Simulation summary

r2SCAN+rVV10 run on HfZrW2S8 [C2/m] (remark: doubtful: it includes the strain energy of another functional's geometry) finished: E_f = -1.18 eV per atom
PBE0@PBE run on 2H-GaP, under biaxial strain of +1.6% in the (10-10) plane, other dimensions fixed finished: calculated minimum direct band gap = 2.624 eV; vs experiment: GaP (P63mc): band gap = 2.19 eV (nanostructure, film, 10 K, photoluminescence excitation)
GFN1-xTB (tight binding) run on W2MoS5Se, sheet, -1% uniaxial strain along a shortest lattice vector finished: energy difference ΔE with respect to the unstrained lattice = 0.976 meV atom⁻¹, uniaxial membrane stress (negative in compression) = -1.048 N/m
GGA-PBE run on monoclinic Hf3TiN4 (hafnium titanium nitride) [C2/m], (010) in-plane biaxial strain of +1.5% finished: atomic volume = 11.5 Å3/atom
PBE+D3(BJ) run on ScNbS4 [P2/m], +1.5% biaxial strain in the (100) plane finished: unit-cell edge length a = 5.520 angstrom, b = 3.540 angstrom, unit-cell parameter c = 6.231 angstrom, density = 3.629 g/cm3, average nearest-neighbour interatomic distance = 2.466 angstrom, minimum first-shell distance around Sc = 2.539 angstrom
BLYP run on NiAs-type MgTe [P63/mmc], +2% biaxial strain in the (10-10) plane, other dimensions held finished: conduction-band effective mass = 0.27 m_0
GGA-PBEsol run on rhombohedral CdHgSSe [R3m] finished: lowest optical phonon frequency at Γ (imaginary shown as negative) = 29.32 cm⁻¹
PW91 run on hexagonal TaWSe4 (tantalum tungsten selenide) [P-6m2] finished: density of states within about 0.2 eV of the Fermi energy = 0.419 states/eV per atom
MACE-MPA-0 (machine-learned potential) run on rhombohedral Ga5AlN6 (gallium aluminum nitride) [R3] finished: E_f = -0.69 eV per atom
HSE06@PBE run on orthorhombic Ga3P2N [Cmc21] finished: calculated minimum direct band gap = 2.660 eV
HSEsol run on InAsNi2O6 [R3], on the lattice of InSbNi2O6 finished: magnetic moment per atom = 0.00 μ_B/atom
r²SCAN run on MoTe4Br, isolated sheet, ε_yy = +2%, other strain components zero, y in-plane and ⊥ shortest lattice vector finished: lowest optical phonon frequency at Γ (imaginary shown as negative) = 16.76 cm⁻¹
GGA-PBE run on HfS2 (hafnium sulfide), isolated sheet finished: average in-plane Young's modulus Y_2D = 78.31 N/m
GGA-PBEsol run on Ga2Te2S, isolated sheet, at the lattice parameters of In2Te2S (remark: doubtful) finished: density of states within about 0.2 eV of the Fermi energy = 0.520 states/eV per atom
WC run on monoclinic Pb3PSb [P2], P2-type ordering (remark: doubtful: it includes the strain energy of another functional's geometry) finished: energy difference ΔE with respect to the Pmm2 ordered configuration = 12.24 meV atom⁻¹
rev-vdW-DF2 run on trigonal Ge2SbAsTe5 [P3m1] finished: unit-cell edge length a = 4.212 angstrom, unit-cell parameter c = 16.90 angstrom, density = 6.269 g/cm3, average nearest-neighbour interatomic distance = 2.957 angstrom